Relaxed structures from a DFT study of Mn on Ge's site in Ge (Fd-3m); neutral

They can include metastable forms, forms that only their symmetry keeps from distorting, and reference structures, such as a clean host or a free molecule. Many lattices were held, and may come from another functional.

A supercell with the defect (63 Ge and 1 Mn atoms, net moment 3 μB), relaxed in r2SCAN:
64
Lattice="0 0 11.3609 0 -11.3609 0 11.3609 0 0" pbc="T T T"
Ge 6.39 -10.651 0.713
Mn 0.711 -10.649 0.714
Ge 3.55 -7.81 0.704
Ge 9.231 -7.811 0.722
Ge 0.71 -4.971 0.713
Ge 6.391 -4.97 0.713
Ge 3.55 -2.131 0.722
Ge 9.231 -2.13 0.704
Ge 4.965 -9.233 2.131
Ge 10.654 -9.233 2.131
Ge 2.128 -6.396 2.131
Ge 7.806 -6.386 2.136
Ge 4.976 -3.555 2.136
Ge 10.653 -3.545 2.131
Ge 2.127 -0.707 2.13
Ge 7.816 -0.708 2.131
Ge 3.551 -10.661 3.554
Ge 9.23 -10.642 3.553
Ge 0.7 -7.81 3.554
Ge 6.389 -7.813 3.551
Ge 3.548 -4.972 3.551
Ge 9.233 -4.969 3.551
Ge 0.719 -2.131 3.553
Ge 6.392 -2.128 3.551
Ge 2.128 -9.233 4.968
Ge 7.806 -9.228 4.978
Ge 4.969 -6.392 4.972
Ge 10.647 -6.386 4.979
Ge 2.133 -3.555 4.978
Ge 7.811 -3.55 4.972
Ge 4.976 -0.713 4.979
Ge 10.653 -0.708 4.968
Ge 0.71 -10.651 6.393
Ge 6.391 -10.651 6.394
Ge 3.548 -7.813 6.392
Ge 9.233 -7.814 6.396
Ge 0.71 -4.97 6.394
Ge 6.39 -4.971 6.393
Ge 3.547 -2.128 6.395
Ge 9.233 -2.128 6.392
Ge 4.975 -9.228 7.809
Ge 10.653 -9.234 7.82
Ge 2.133 -6.386 7.809
Ge 7.811 -6.392 7.815
Ge 10.648 -3.556 7.809
Ge 4.969 -3.55 7.814
Ge 2.127 -0.708 7.82
Ge 7.806 -0.713 7.809
Ge 9.231 -10.661 9.234
Ge 3.55 -10.642 9.234
Ge 0.719 -7.811 9.234
Ge 6.392 -7.814 9.236
Ge 3.548 -4.969 9.236
Ge 9.233 -4.973 9.236
Ge 0.7 -2.131 9.234
Ge 6.389 -2.129 9.235
Ge 2.128 -9.234 10.657
Ge 7.817 -9.234 10.656
Ge 4.976 -6.386 10.651
Ge 10.654 -6.397 10.657
Ge 7.806 -3.555 10.651
Ge 2.128 -3.545 10.656
Ge 4.965 -0.709 10.656
Ge 10.655 -0.707 10.658

A supercell with the defect (215 Ge and 1 Mn atoms, net moment 3 μB), relaxed in r2SCAN:
216
Lattice="0 0 17.0413 0 -17.0413 0 17.0413 0 0" pbc="T T T"
Mn 0.695 -16.319 0.727
Ge 6.386 -16.336 0.705
Ge 12.079 -16.33 0.712
Ge 3.536 -13.504 0.705
Ge 9.233 -13.493 0.71
Ge 0.709 -10.658 0.711
Ge 6.391 -10.653 0.714
Ge 12.06 -10.641 0.714
Ge 3.551 -7.812 0.709
Ge 9.231 -7.81 0.713
Ge 14.913 -7.813 0.71
Ge 0.714 -4.968 0.706
Ge 6.401 -4.981 0.706
Ge 12.073 -4.971 0.714
Ge 3.567 -2.149 0.716
Ge 9.232 -2.13 0.709
Ge 14.924 -2.117 0.705
Ge 14.899 -13.478 0.752
Ge 4.966 -14.914 2.128
Ge 10.655 -14.908 2.133
Ge 16.333 -14.912 2.129
Ge 2.115 -12.086 2.137
Ge 7.811 -12.072 2.131
Ge 13.472 -12.051 2.135
Ge 4.966 -9.233 2.131
Ge 10.644 -9.224 2.131
Ge 16.329 -9.234 2.132
Ge 2.128 -6.39 2.13
Ge 7.814 -6.393 2.13
Ge 13.491 -6.391 2.131
Ge 4.989 -3.567 2.128
Ge 10.653 -3.545 2.131
Ge 16.333 -3.547 2.128
Ge 2.142 -0.725 2.092
Ge 7.81 -0.708 2.129
Ge 13.507 -0.695 2.137
Ge 3.536 -16.336 3.538
Ge 9.233 -16.331 3.548
Ge 6.389 -13.493 3.549
Ge 3.544 -10.658 3.546
Ge 0.71 -7.812 3.548
Ge 6.39 -7.811 3.549
Ge 3.551 -4.969 3.546
Ge 9.231 -4.969 3.549
Ge 14.912 -4.969 3.549
Ge 0.714 -2.119 3.539
Ge 6.39 -2.129 3.547
Ge 12.078 -2.124 3.546
Ge 14.899 -16.29 3.564
Ge 0.668 -13.478 3.563
Ge 12.069 -13.486 3.556
Ge 9.229 -10.649 3.551
Ge 14.906 -10.648 3.556
Ge 12.069 -7.809 3.551
Ge 2.116 -14.905 4.955
Ge 7.811 -14.91 4.97
Ge 13.472 -14.907 4.99
Ge 4.965 -12.073 4.968
Ge 10.646 -12.068 4.973
Ge 16.327 -12.051 4.99
Ge 2.127 -9.233 4.971
Ge 7.808 -9.23 4.971
Ge 13.489 -9.225 4.973
Ge 4.969 -6.391 4.97
Ge 10.65 -6.387 4.971
Ge 16.331 -6.391 4.97
Ge 2.131 -3.549 4.97
Ge 7.811 -3.549 4.97
Ge 13.493 -3.545 4.968
Ge 4.968 -0.711 4.97
Ge 10.653 -0.707 4.97
Ge 16.325 -0.696 4.956
Ge 0.709 -16.33 6.383
Ge 6.391 -16.328 6.388
Ge 12.06 -16.327 6.401
Ge 3.544 -13.495 6.384
Ge 9.229 -13.49 6.392
Ge 14.906 -13.486 6.394
Ge 6.388 -10.653 6.389
Ge 12.071 -10.65 6.391
Ge 0.707 -10.64 6.401
Ge 3.549 -7.812 6.387
Ge 9.231 -7.811 6.39
Ge 14.91 -7.809 6.392
Ge 0.706 -4.971 6.389
Ge 6.39 -4.97 6.388
Ge 12.072 -4.968 6.389
Ge 3.548 -2.128 6.389
Ge 9.233 -2.129 6.388
Ge 14.915 -2.124 6.384
Ge 4.966 -14.91 7.809
Ge 10.644 -14.91 7.818
Ge 16.329 -14.909 7.808
Ge 2.127 -12.071 7.808
Ge 7.808 -12.071 7.811
Ge 13.488 -12.068 7.816
Ge 4.969 -9.231 7.81
Ge 10.65 -9.23 7.811
Ge 16.331 -9.224 7.818
Ge 2.133 -6.391 7.811
Ge 7.81 -6.39 7.811
Ge 13.491 -6.387 7.811
Ge 4.971 -3.551 7.81
Ge 10.651 -3.549 7.81
Ge 16.33 -3.546 7.808
Ge 2.126 -0.706 7.809
Ge 7.811 -0.712 7.811
Ge 13.49 -0.706 7.808
Ge 3.551 -16.332 9.23
Ge 9.231 -16.328 9.231
Ge 14.913 -16.331 9.229
Ge 0.71 -13.493 9.229
Ge 6.39 -13.492 9.23
Ge 12.069 -13.49 9.232
Ge 3.549 -10.654 9.229
Ge 9.231 -10.651 9.231
Ge 14.91 -10.649 9.232
Ge 0.707 -7.81 9.231
Ge 6.39 -7.811 9.23
Ge 12.072 -7.81 9.231
Ge 3.551 -4.971 9.228
Ge 9.232 -4.97 9.23
Ge 14.912 -4.969 9.23
Ge 0.711 -2.13 9.229
Ge 6.391 -2.13 9.228
Ge 12.074 -2.128 9.229
Ge 7.813 -14.911 10.648
Ge 16.331 -6.394 10.648
Ge 2.131 -3.551 10.649
Ge 4.971 -0.711 10.649
Ge 2.128 -14.912 10.651
Ge 13.491 -14.911 10.651
Ge 4.969 -12.071 10.651
Ge 10.65 -12.07 10.654
Ge 16.331 -12.071 10.651
Ge 2.133 -9.231 10.651
Ge 7.81 -9.231 10.651
Ge 13.491 -9.23 10.654
Ge 4.971 -6.39 10.651
Ge 10.651 -6.39 10.651
Ge 7.81 -3.55 10.651
Ge 13.491 -3.549 10.651
Ge 10.651 -0.712 10.651
Ge 16.332 -0.708 10.651
Ge 0.714 -16.335 12.074
Ge 6.401 -16.335 12.061
Ge 12.073 -16.327 12.071
Ge 3.55 -13.495 12.073
Ge 9.231 -13.492 12.072
Ge 14.912 -13.492 12.072
Ge 0.706 -10.653 12.071
Ge 6.39 -10.653 12.071
Ge 12.072 -10.652 12.074
Ge 3.551 -7.813 12.07
Ge 9.232 -7.811 12.072
Ge 14.912 -7.811 12.072
Ge 0.714 -4.981 12.06
Ge 6.391 -4.971 12.07
Ge 12.073 -4.97 12.071
Ge 3.552 -2.132 12.067
Ge 9.233 -2.13 12.071
Ge 14.915 -2.13 12.072
Ge 4.988 -14.913 13.475
Ge 10.653 -14.91 13.496
Ge 16.333 -14.913 13.494
Ge 2.131 -12.072 13.493
Ge 7.811 -12.071 13.492
Ge 13.493 -12.073 13.496
Ge 4.971 -9.232 13.491
Ge 10.651 -9.231 13.492
Ge 16.33 -9.233 13.496
Ge 2.131 -6.392 13.49
Ge 7.81 -6.39 13.491
Ge 13.491 -6.39 13.492
Ge 4.97 -3.55 13.491
Ge 10.652 -3.55 13.491
Ge 16.333 -3.568 13.473
Ge 2.135 -0.715 13.491
Ge 7.812 -0.71 13.491
Ge 13.492 -0.711 13.494
Ge 3.566 -16.325 14.894
Ge 9.232 -16.332 14.911
Ge 14.924 -16.336 14.924
Ge 0.714 -13.503 14.923
Ge 6.389 -13.495 14.912
Ge 12.078 -13.495 14.918
Ge 3.548 -10.652 14.913
Ge 9.233 -10.654 14.913
Ge 14.914 -10.657 14.917
Ge 0.711 -7.812 14.911
Ge 6.391 -7.813 14.911
Ge 12.074 -7.812 14.913
Ge 3.553 -4.974 14.909
Ge 9.233 -4.971 14.911
Ge 14.915 -4.969 14.911
Ge 0.705 -2.148 14.893
Ge 6.393 -2.132 14.909
Ge 12.072 -2.128 14.914
Ge 2.14 -14.951 16.319
Ge 7.81 -14.912 16.334
Ge 13.507 -14.904 16.346
Ge 4.967 -12.072 16.331
Ge 10.653 -12.071 16.335
Ge 16.325 -12.085 16.345
Ge 2.126 -9.232 16.336
Ge 7.811 -9.231 16.329
Ge 13.49 -9.233 16.335
Ge 4.971 -6.392 16.331
Ge 10.651 -6.39 16.329
Ge 16.332 -6.391 16.333
Ge 2.135 -3.551 16.326
Ge 7.812 -3.55 16.331
Ge 13.492 -3.548 16.331
Ge 4.968 -0.715 16.326
Ge 10.653 -0.705 16.336
Ge 16.371 -0.723 16.319

A supercell with the defect (63 Ge and 1 Mn atoms, net moment 3 μB), relaxed in HSE06 with r2SCAN's correction to the forces for the k-mesh:
64
Lattice="0 0 11.3504 0 -11.3504 0 11.3504 0 0" pbc="T T T"
Mn 0.707 -10.639 0.704
Ge 6.385 -10.64 0.71
Ge 3.552 -7.797 0.703
Ge 9.218 -7.799 0.723
Ge 0.709 -4.966 0.711
Ge 6.386 -4.966 0.708
Ge 3.556 -2.137 0.713
Ge 9.216 -2.133 0.703
Ge 4.96 -9.222 2.128
Ge 10.625 -9.205 2.146
Ge 2.122 -6.389 2.13
Ge 7.794 -6.375 2.134
Ge 4.974 -3.554 2.133
Ge 10.641 -3.541 2.128
Ge 2.152 -0.734 2.148
Ge 7.808 -0.703 2.129
Ge 6.384 -7.805 3.545
Ge 3.546 -4.968 3.543
Ge 9.224 -4.965 3.546
Ge 6.387 -2.126 3.543
Ge 3.551 -10.648 3.552
Ge 9.218 -10.628 3.552
Ge 0.696 -7.798 3.553
Ge 0.716 -2.132 3.553
Ge 2.122 -9.222 4.962
Ge 7.795 -9.217 4.975
Ge 4.963 -6.384 4.966
Ge 10.636 -6.375 4.976
Ge 2.131 -3.553 4.973
Ge 7.803 -3.544 4.966
Ge 4.972 -0.712 4.973
Ge 10.64 -0.704 4.963
Ge 0.709 -10.64 6.384
Ge 6.386 -10.642 6.383
Ge 3.546 -7.807 6.382
Ge 9.224 -7.806 6.386
Ge 0.711 -4.967 6.383
Ge 6.385 -4.967 6.384
Ge 3.546 -2.127 6.384
Ge 9.226 -2.127 6.382
Ge 4.974 -9.218 7.796
Ge 10.641 -9.222 7.81
Ge 2.131 -6.377 7.797
Ge 7.802 -6.384 7.807
Ge 10.637 -3.556 7.795
Ge 4.964 -3.545 7.805
Ge 2.125 -0.706 7.806
Ge 7.795 -0.712 7.797
Ge 3.558 -10.638 9.212
Ge 9.216 -10.648 9.217
Ge 0.717 -7.797 9.218
Ge 6.387 -7.807 9.225
Ge 3.546 -4.966 9.223
Ge 9.227 -4.97 9.224
Ge 0.706 -2.14 9.211
Ge 6.385 -2.128 9.223
Ge 2.157 -9.199 10.613
Ge 7.808 -9.222 10.648
Ge 4.973 -6.376 10.639
Ge 10.641 -6.389 10.648
Ge 7.796 -3.554 10.638
Ge 2.125 -3.545 10.645
Ge 4.963 -0.707 10.645
Ge 10.619 -0.738 10.612

A supercell with the defect (63 Ge and 1 Mn atoms, net moment 3 μB), relaxed in PBEsol with r2SCAN's correction to the forces for the k-mesh:
64
Lattice="0 0 11.4023 0 -11.4023 0 11.4023 0 0" pbc="T T T"
Mn 0.72 -10.697 0.7
Ge 6.416 -10.693 0.71
Ge 3.563 -7.844 0.702
Ge 9.275 -7.85 0.712
Ge 0.717 -4.99 0.71
Ge 6.415 -4.989 0.716
Ge 3.55 -2.124 0.731
Ge 9.27 -2.138 0.702
Ge 4.983 -9.268 2.135
Ge 10.727 -9.302 2.099
Ge 2.14 -6.418 2.136
Ge 7.841 -6.416 2.139
Ge 4.987 -3.561 2.142
Ge 10.693 -3.559 2.134
Ge 2.091 -0.667 2.114
Ge 7.844 -0.714 2.135
Ge 3.563 -10.702 3.557
Ge 9.276 -10.69 3.552
Ge 0.713 -7.851 3.552
Ge 6.415 -7.843 3.559
Ge 3.563 -4.989 3.563
Ge 9.269 -4.99 3.559
Ge 0.723 -2.138 3.557
Ge 6.415 -2.137 3.563
Ge 2.14 -9.268 4.984
Ge 7.842 -9.264 4.986
Ge 4.99 -6.414 4.988
Ge 10.69 -6.417 4.986
Ge 2.14 -3.565 4.995
Ge 7.84 -3.564 4.987
Ge 4.99 -0.716 4.996
Ge 10.694 -0.714 4.985
Ge 0.717 -10.694 6.412
Ge 6.416 -10.687 6.412
Ge 3.563 -7.839 6.412
Ge 9.269 -7.844 6.412
Ge 0.71 -4.99 6.412
Ge 6.415 -4.989 6.414
Ge 3.559 -2.134 6.42
Ge 9.265 -2.138 6.412
Ge 4.988 -9.26 7.84
Ge 10.693 -9.268 7.844
Ge 2.141 -6.407 7.837
Ge 7.84 -6.415 7.838
Ge 4.986 -3.561 7.841
Ge 10.685 -3.563 7.839
Ge 7.832 -0.715 7.837
Ge 2.133 -0.708 7.855
Ge 3.552 -10.672 9.277
Ge 9.27 -10.701 9.265
Ge 0.723 -7.844 9.264
Ge 6.415 -7.84 9.265
Ge 3.56 -4.983 9.268
Ge 9.266 -4.991 9.265
Ge 0.695 -2.127 9.276
Ge 6.408 -2.135 9.268
Ge 2.095 -9.286 10.732
Ge 7.844 -9.268 10.688
Ge 4.991 -6.407 10.687
Ge 10.694 -6.418 10.689
Ge 7.833 -3.565 10.686
Ge 2.134 -3.548 10.695
Ge 4.974 -0.708 10.695
Ge 10.713 -0.67 10.732
